First-principles data

Calculations on BiScO$_4$ [P2/c, monoclinic] with HSE06 hybrid DFT yield a calculated minimum direct band gap of 2.82 eV, a calculated E$_{gap}$ with SO coupling of 2.83 eV, a mass density of 7.04 g cm⁻³ and a formation energy with respect to competing phases of 54 meV per atom.
Calculations on chalcopyrite silver aluminium sulfide with B3LYP yield a calculated minimum direct band gap of 3.42 eV, a calculated E$_{gap}$ with SO coupling of 3.35 eV, a mass density of 3.70 g cm⁻³ and a formation energy with respect to competing phases of -92 meV per atom. Experiment gives it a band gap of 3.13 eV (chalcopyrite), a band gap of 3.13 eV (single crystal, room-temperature gap) and a density of 3.94 g/cm³ (chalcopyrite).